monoclinic CuGe2As3 (Cc)
functional: r2SCAN+rVV10, harmonic
lowest zone-centre optical mode frequency calculated with r2SCAN (negative if imaginary): 57 cm^-1
highest zone-centre mode frequency from r²SCAN, neglecting LO–TO splitting: 280 cm^-1
lowest cell-doubling phonon frequency (r2SCAN, negative if imaginary): 46 cm^-1
wavenumber of the largest imaginary mode at the r²SCAN level (written as negative, 0 if absent): 0 cm^-1
r²SCAN maximum phonon frequency ω_max: 285 cm^-1
r2SCAN phonon frequency averaged over all modes: 178 cm^-1

tetragonal Ba3Zr2O6 (I4/mmm)
functional: r2SCAN, harmonic
lowest zone-centre optical mode frequency calculated with r2SCAN (negative if imaginary): 61 cm^-1
highest zone-centre mode frequency from r²SCAN, neglecting LO–TO splitting: 531 cm^-1
lowest cell-doubling phonon frequency (r2SCAN, negative if imaginary): 36 cm^-1
wavenumber of the largest imaginary mode at the r²SCAN level (written as negative, 0 if absent): 0 cm^-1
r²SCAN maximum phonon frequency ω_max: 719 cm^-1
r2SCAN phonon frequency averaged over all modes: 242 cm^-1

orthorhombic Pd3Sn2P (Cmc2_1)
functional: r2SCAN, harmonic
lowest zone-centre optical mode frequency calculated with r2SCAN (negative if imaginary): 30 cm^-1
highest zone-centre mode frequency from r²SCAN, neglecting LO–TO splitting: 314 cm^-1
lowest cell-doubling phonon frequency (r2SCAN, negative if imaginary): 38 cm^-1
wavenumber of the largest imaginary mode at the r²SCAN level (written as negative, 0 if absent): 0 cm^-1
r²SCAN maximum phonon frequency ω_max: 314 cm^-1
r2SCAN phonon frequency averaged over all modes: 144 cm^-1

AlAsO3 (R-3)
functional: r2SCAN+rVV10, harmonic
lowest zone-centre optical mode frequency calculated with r2SCAN (negative if imaginary): 192 cm^-1
highest zone-centre mode frequency from r²SCAN, neglecting LO–TO splitting: 811 cm^-1
lowest cell-doubling phonon frequency (r2SCAN, negative if imaginary): 26 cm^-1
wavenumber of the largest imaginary mode at the r²SCAN level (written as negative, 0 if absent): 0 cm^-1
r²SCAN maximum phonon frequency ω_max: 854 cm^-1
r2SCAN phonon frequency averaged over all modes: 438 cm^-1

tetragonal Pd2Cu5Al (P4/mmm)
functional: r2SCAN, harmonic
lowest zone-centre optical mode frequency calculated with r2SCAN (negative if imaginary): 86 cm^-1
highest zone-centre mode frequency from r²SCAN, neglecting LO–TO splitting: 309 cm^-1
lowest cell-doubling phonon frequency (r2SCAN, negative if imaginary): -14 cm^-1
wavenumber of the largest imaginary mode at the r²SCAN level (written as negative, 0 if absent): -14 cm^-1
r²SCAN maximum phonon frequency ω_max: 357 cm^-1

tetragonal Ag2CdGeSe4 (I-4)
functional: r2SCAN+rVV10, harmonic
lowest zone-centre optical mode frequency calculated with r2SCAN (negative if imaginary): 3 cm^-1
highest zone-centre mode frequency from r²SCAN, neglecting LO–TO splitting: 262 cm^-1
lowest cell-doubling phonon frequency (r2SCAN, negative if imaginary): 16 cm^-1
wavenumber of the largest imaginary mode at the r²SCAN level (written as negative, 0 if absent): 0 cm^-1
r²SCAN maximum phonon frequency ω_max: 275 cm^-1
r2SCAN phonon frequency averaged over all modes: 129 cm^-1

hexagonal beryllium selenide (P6_3/mmc)
functional: r2SCAN, harmonic
lowest zone-centre optical mode frequency calculated with r2SCAN (negative if imaginary): -226 cm^-1
highest zone-centre mode frequency from r²SCAN, neglecting LO–TO splitting: 514 cm^-1
lowest cell-doubling phonon frequency (r2SCAN, negative if imaginary): -190 cm^-1
wavenumber of the largest imaginary mode at the r²SCAN level (written as negative, 0 if absent): -226 cm^-1
r²SCAN maximum phonon frequency ω_max: 514 cm^-1
experimental value: BeSe (F-43m): highest zone-centre phonon 501 cm⁻¹ (film, Raman scattering)

trigonal ScHf3N2 (P-3m1)
functional: r2SCAN, harmonic
lowest zone-centre optical mode frequency calculated with r2SCAN (negative if imaginary): 101 cm^-1
highest zone-centre mode frequency from r²SCAN, neglecting LO–TO splitting: 522 cm^-1
lowest cell-doubling phonon frequency (r2SCAN, negative if imaginary): 39 cm^-1
wavenumber of the largest imaginary mode at the r²SCAN level (written as negative, 0 if absent): 0 cm^-1
r²SCAN maximum phonon frequency ω_max: 527 cm^-1
r2SCAN phonon frequency averaged over all modes: 263 cm^-1

Sr2IrO4 (I4/mmm)
functional: r2SCAN, harmonic
lowest zone-centre optical mode frequency calculated with r2SCAN (negative if imaginary): 107 cm^-1
highest zone-centre mode frequency from r²SCAN, neglecting LO–TO splitting: 682 cm^-1
lowest cell-doubling phonon frequency (r2SCAN, negative if imaginary): -171 cm^-1
wavenumber of the largest imaginary mode at the r²SCAN level (written as negative, 0 if absent): -171 cm^-1
r²SCAN maximum phonon frequency ω_max: 841 cm^-1
experimental value: Sr2IrO4 (layered perovskite (Ruddlesden-Popper n=1), I41/acd): highest zone-centre phonon 693 cm⁻¹ (single crystal, 50 K, Raman scattering)

rock-salt hafnium nitride
functional: r2SCAN+rVV10, harmonic
lowest zone-centre optical mode frequency calculated with r2SCAN (negative if imaginary): 501 cm^-1
highest zone-centre mode frequency from r²SCAN, neglecting LO–TO splitting: 501 cm^-1
lowest cell-doubling phonon frequency (r2SCAN, negative if imaginary): 121 cm^-1
wavenumber of the largest imaginary mode at the r²SCAN level (written as negative, 0 if absent): 0 cm^-1
r²SCAN maximum phonon frequency ω_max: 543 cm^-1
r2SCAN phonon frequency averaged over all modes: 318 cm^-1

FeSi-type RuSi (P213)
functional: r2SCAN, harmonic
lowest zone-centre optical mode frequency calculated with r2SCAN (negative if imaginary): 166 cm^-1
highest zone-centre mode frequency from r²SCAN, neglecting LO–TO splitting: 446 cm^-1
lowest cell-doubling phonon frequency (r2SCAN, negative if imaginary): 119 cm^-1
wavenumber of the largest imaginary mode at the r²SCAN level (written as negative, 0 if absent): 0 cm^-1
r²SCAN maximum phonon frequency ω_max: 480 cm^-1
r2SCAN phonon frequency averaged over all modes: 271 cm^-1

triclinic Co13Pd2 (P-1)
functional: r2SCAN, harmonic
lowest zone-centre optical mode frequency calculated with r2SCAN (negative if imaginary): 65 cm^-1
highest zone-centre mode frequency from r²SCAN, neglecting LO–TO splitting: 292 cm^-1
lowest cell-doubling phonon frequency (r2SCAN, negative if imaginary): 44 cm^-1
wavenumber of the largest imaginary mode at the r²SCAN level (written as negative, 0 if absent): 0 cm^-1
r²SCAN maximum phonon frequency ω_max: 304 cm^-1
r2SCAN phonon frequency averaged over all modes: 190 cm^-1

tetragonal Ba2HfO4 (I4/mmm)
functional: r2SCAN, harmonic
lowest zone-centre optical mode frequency calculated with r2SCAN (negative if imaginary): 86 cm^-1
highest zone-centre mode frequency from r²SCAN, neglecting LO–TO splitting: 544 cm^-1
lowest cell-doubling phonon frequency (r2SCAN, negative if imaginary): 46 cm^-1
wavenumber of the largest imaginary mode at the r²SCAN level (written as negative, 0 if absent): 0 cm^-1
r²SCAN maximum phonon frequency ω_max: 793 cm^-1
r2SCAN phonon frequency averaged over all modes: 252 cm^-1

monoclinic Hf2Fe7 (C2/m)
functional: r2SCAN, harmonic
lowest zone-centre optical mode frequency calculated with r2SCAN (negative if imaginary): 103 cm^-1
highest zone-centre mode frequency from r²SCAN, neglecting LO–TO splitting: 387 cm^-1
lowest cell-doubling phonon frequency (r2SCAN, negative if imaginary): 58 cm^-1
wavenumber of the largest imaginary mode at the r²SCAN level (written as negative, 0 if absent): 0 cm^-1
r²SCAN maximum phonon frequency ω_max: 387 cm^-1
r2SCAN phonon frequency averaged over all modes: 193 cm^-1

CsCl-type TiRe
functional: r2SCAN, harmonic
lowest zone-centre optical mode frequency calculated with r2SCAN (negative if imaginary): 276 cm^-1
highest zone-centre mode frequency from r²SCAN, neglecting LO–TO splitting: 276 cm^-1
lowest cell-doubling phonon frequency (r2SCAN, negative if imaginary): 117 cm^-1
wavenumber of the largest imaginary mode at the r²SCAN level (written as negative, 0 if absent): 0 cm^-1
r²SCAN maximum phonon frequency ω_max: 335 cm^-1
r2SCAN phonon frequency averaged over all modes: 200 cm^-1

trigonal GaGeO3 (P-31m)
functional: r2SCAN, harmonic
lowest zone-centre optical mode frequency calculated with r2SCAN (negative if imaginary): 144 cm^-1
highest zone-centre mode frequency from r²SCAN, neglecting LO–TO splitting: 797 cm^-1
lowest cell-doubling phonon frequency (r2SCAN, negative if imaginary): 51 cm^-1
wavenumber of the largest imaginary mode at the r²SCAN level (written as negative, 0 if absent): 0 cm^-1
r²SCAN maximum phonon frequency ω_max: 798 cm^-1
r2SCAN phonon frequency averaged over all modes: 395 cm^-1

Hf3Si2 (P4/mbm)
functional: r2SCAN, harmonic
lowest zone-centre optical mode frequency calculated with r2SCAN (negative if imaginary): 101 cm^-1
highest zone-centre mode frequency from r²SCAN, neglecting LO–TO splitting: 418 cm^-1
lowest cell-doubling phonon frequency (r2SCAN, negative if imaginary): 68 cm^-1
wavenumber of the largest imaginary mode at the r²SCAN level (written as negative, 0 if absent): 0 cm^-1
r²SCAN maximum phonon frequency ω_max: 418 cm^-1
r2SCAN phonon frequency averaged over all modes: 206 cm^-1

triclinic MgSi2B2O8 (P-1)
functional: r2SCAN+rVV10, harmonic
lowest zone-centre optical mode frequency calculated with r2SCAN (negative if imaginary): 174 cm^-1
highest zone-centre mode frequency from r²SCAN, neglecting LO–TO splitting: 1298 cm^-1
lowest cell-doubling phonon frequency (r2SCAN, negative if imaginary): 78 cm^-1
wavenumber of the largest imaginary mode at the r²SCAN level (written as negative, 0 if absent): 0 cm^-1
r²SCAN maximum phonon frequency ω_max: 1353 cm^-1
r2SCAN phonon frequency averaged over all modes: 590 cm^-1

rhombohedral Bi2InTe4 (R-3m)
functional: r2SCAN+rVV10, harmonic
lowest zone-centre optical mode frequency calculated with r2SCAN (negative if imaginary): 28 cm^-1
highest zone-centre mode frequency from r²SCAN, neglecting LO–TO splitting: 140 cm^-1
lowest cell-doubling phonon frequency (r2SCAN, negative if imaginary): 14 cm^-1
wavenumber of the largest imaginary mode at the r²SCAN level (written as negative, 0 if absent): 0 cm^-1
r²SCAN maximum phonon frequency ω_max: 140 cm^-1
r2SCAN phonon frequency averaged over all modes: 79 cm^-1

NaTaN2 (R-3m)
functional: r2SCAN, harmonic
lowest zone-centre optical mode frequency calculated with r2SCAN (negative if imaginary): -54 cm^-1
highest zone-centre mode frequency from r²SCAN, neglecting LO–TO splitting: 679 cm^-1
lowest cell-doubling phonon frequency (r2SCAN, negative if imaginary): -55 cm^-1
wavenumber of the largest imaginary mode at the r²SCAN level (written as negative, 0 if absent): -55 cm^-1
r²SCAN maximum phonon frequency ω_max: 719 cm^-1

orthorhombic Cu6Al5 (Cmmm)
functional: r2SCAN, harmonic
lowest zone-centre optical mode frequency calculated with r2SCAN (negative if imaginary): 54 cm^-1
highest zone-centre mode frequency from r²SCAN, neglecting LO–TO splitting: 355 cm^-1
lowest cell-doubling phonon frequency (r2SCAN, negative if imaginary): 26 cm^-1
wavenumber of the largest imaginary mode at the r²SCAN level (written as negative, 0 if absent): 0 cm^-1
r²SCAN maximum phonon frequency ω_max: 367 cm^-1
r2SCAN phonon frequency averaged over all modes: 200 cm^-1

rhombohedral CaHfN2 (R-3m)
functional: r2SCAN, harmonic
lowest zone-centre optical mode frequency calculated with r2SCAN (negative if imaginary): 129 cm^-1
highest zone-centre mode frequency from r²SCAN, neglecting LO–TO splitting: 633 cm^-1
lowest cell-doubling phonon frequency (r2SCAN, negative if imaginary): 63 cm^-1
wavenumber of the largest imaginary mode at the r²SCAN level (written as negative, 0 if absent): 0 cm^-1
r²SCAN maximum phonon frequency ω_max: 650 cm^-1
r2SCAN phonon frequency averaged over all modes: 333 cm^-1

monoclinic Cu2In2SeS3 (C2)
functional: r2SCAN, harmonic
lowest zone-centre optical mode frequency calculated with r2SCAN (negative if imaginary): 67 cm^-1
highest zone-centre mode frequency from r²SCAN, neglecting LO–TO splitting: 311 cm^-1
lowest cell-doubling phonon frequency (r2SCAN, negative if imaginary): 47 cm^-1
wavenumber of the largest imaginary mode at the r²SCAN level (written as negative, 0 if absent): 0 cm^-1
r²SCAN maximum phonon frequency ω_max: 322 cm^-1
r2SCAN phonon frequency averaged over all modes: 176 cm^-1

pyrochlore gadolinium hafnate
functional: harmonic phonons (r2SCAN, with PBEsol's Born charges)
lowest zone-centre optical mode frequency calculated with r2SCAN (negative if imaginary): 35 cm^-1
highest zone-centre mode frequency from r²SCAN, neglecting LO–TO splitting: 790 cm^-1
lowest cell-doubling phonon frequency (r2SCAN, negative if imaginary): 36 cm^-1
wavenumber of the largest imaginary mode at the r²SCAN level (written as negative, 0 if absent): 0 cm^-1
r²SCAN maximum phonon frequency ω_max: 794 cm^-1
r2SCAN phonon frequency averaged over all modes: 315 cm^-1
experimental value: highest zone-centre phonon 767 cm⁻¹ (powder, Raman)